LDA (VWN) gives TaMoS$_{2}$Se$_{2}$ [P3m1, no. 156] (under 6 GPa) a mean density of states in a window of roughly ±0.2 eV centred on E$_{F}$ of 0.460 states/eV per atom.
PBEsol predicts that PdNiGeSi [Pm, no. 6] (ε$_{biax}$ = +4.5% in the (001) plane) has a longest center-to-vertex distance in the Ni coordination polyhedron of 3.005 Å and a relative change in the (001) interplanar spacing of -4.987 %.
PET-OMat-S (machine-learned potential) predicts that tetragonal Ag2TaTi [P4/mmm, tetragonal] has a C44 of 75.31 GPa, a Poisson's ratio (Hill) of 0.349, a v$_{L}$ (polycrystal) of 4.131 km s⁻¹, a v$_{t}$ (polycrystal) of 1.990 km s⁻¹ and a Debye temperature from elastic constants of 257.1 K.
PBE gives Fe2PtNi9 [P4/mmm] (+1% uniaxial strain along [100]) a mean atomic volume of 12 Å^3/atom.
PBEsol gives Pb$_{6}$SnS$_{7}$ [R$\bar{3}$, no. 148] (-3% strain applied along the [11$\bar{2}$0] axis) a strain energy E$_{s}$ of 3.601 meV atom⁻¹ and a uniaxial normal stress (compression negative) of -1.645 GPa.
PET-OMat-S (machine-learned potential) gives Zr$_{2}$PtAg [P4/mmm, no. 123] an incompressibility of 127 GPa.
MACE-MPA-0 (machine-learned potential) gives LiCa2Al [Fm-3m] a mean atomic volume of 27 Å^3/atom.
HSEsol predicts that wurtzite ZnO has a computed lowest direct bandgap of 2.304 eV. In experiments on it, the band gap is 3.37 eV (wurtzite).
PBE predicts that La$_{2}$O$_{3}$ [P$\bar{3}$m1, no. 164] (at the lattice parameters of Gd$_{2}$O$_{3}$) has an incompressibility of 197 GPa. When unstrained La2O3 (A-type hexagonal, P-3m1) is measured, the bulk modulus is 113 GPa.
MACE-MPA-0 (machine-learned potential) predicts that cubic BaTiO3 [Pm-3m] (+2% uniaxial strain along [001], other dimensions held) has a strain energy E$_{s}$ of 4.338 meV atom⁻¹ and a uniaxial normal stress (compression negative) of 5.112 GPa.
LDA predicts that AlIn$_{3}$P$_{4}$ [P$\bar{4}$3m, no. 215] has a computed band gap of 0.9 eV. When AlIn3P4 (alloy, P63mc) is measured, the band gap is 2.05 eV (nanostructure, 300 K, cathodoluminescence).
PBE predicts that wurtzite H$_{4}$NF (applied [1$\bar{1}$00]–[0001] shear of +2.25%) has a frequency of the lowest Γ-point optical mode (negative values denote imaginary frequencies) of 61.26 cm⁻¹, an average ε$_{∞}$ of 1.779 and a direction-averaged n(0) of 1.334. Experiment gives unstrained H4NF (solid, P63mc) a refractive index of 1.312 (extrapolated to infinite wavelength).
PBEsol predicts that RbRu$_{4}$O$_{8}$ [I4/m, no. 87] (ε$_{biax}$ = +2.4% in the (001) plane) has a relative change in the (001) interplanar spacing of -1.136 %.
Stillinger-Weber (force field) gives zinc-blende CdS [F$\bar{4}$3m, no. 216] (+0.75% strain applied along the [111] axis) a mean atomic volume of 25 Å^3/atom. Experiment gives unstrained CdS (F-43m) a volume of 24.81 Å³/atom (diffraction).
PBE gives In$_{3}$GaSb$_{4}$ [Amm2, no. 38] a formation energy from the elements of -0.1 eV per atom.
PBE gives cubic SrTiO$_{3}$ [Pm$\bar{3}$m, no. 221] (starting from the Pm-3m structure) a mean atomic volume of 12 Å^3/atom. Experiment gives it a volume of 11.91 Å³/atom (diffraction).
PBE predicts that Y$_{2}$ScAlO$_{6}$ [P4/mmm, no. 123] has an electron effective mass of 0.49 m₀.
PBE predicts that FeCoB$_{2}$ [I$\bar{4}$m2, no. 119] (ε$_{biax}$ = -0.75% in the (001) plane) has a cell parameter a of 2.921 Å, a c-axis lattice parameter of 14.76 Å, a calculated density of 7.196 g/cc, an average nearest-neighbor distance ⟨d$_{NN}$⟩ of 1.951 Å, a shortest B–neighbor distance in the first coordination shell of 1.794 Å and a longest center-to-vertex distance in the B coordination polyhedron of 1.794 Å.
PBE gives InCuO [Cmme, no. 67] a mean atomic volume of 19 Å^3/atom.
PBE gives ScGaN$_{2}$ [P3m1, no. 156] (ε$_{biax}$ = +1% in the (11$\bar{2}$0) plane) a strain energy E$_{s}$ of 1.850 meV atom⁻¹ and an avg. in-plane stress (+ = tension) of 2.370 GPa.
PBE+D3 predicts that CuGaF$_{4}$ [Cmmm, no. 65] (remark: doubtful) has a mean density of states in a window of roughly ±0.2 eV centred on E$_{F}$ of 0.260 states/eV per atom.
PET-OMat-S (machine-learned potential) gives fcc Ca [Fm$\bar{3}$m, no. 225] a v$_{L}$ (polycrystal) of 4.217 km s⁻¹, a v$_{t}$ (polycrystal) of 2.303 km s⁻¹ and a Debye temperature from elastic constants of 219.9 K. In the lab, it shows a longitudinal speed of sound of 4.39 km/s, a transverse speed of sound of 2210 m/s (α (Cu type, fcc)) and a Debye temperature of 226 K (calorimetric, fit of Debye model to heat capacity).
WC gives Ag$_{2}$AuSn [P3m1, no. 156] (at the lattice parameters of Ag$_{2}$CuSn) a mean magnitude of the group velocity on the Fermi surface of 10.21 10⁵ m/s.
PET-OMat-S (machine-learned potential) predicts that Zr$_{2}$NbWC$_{4}$ [C2/m, no. 12] (-1.2% strain applied along the [100] axis) has a strain energy E$_{s}$ of 2.018 meV atom⁻¹ and a uniaxial normal stress (compression negative) of -4.513 GPa.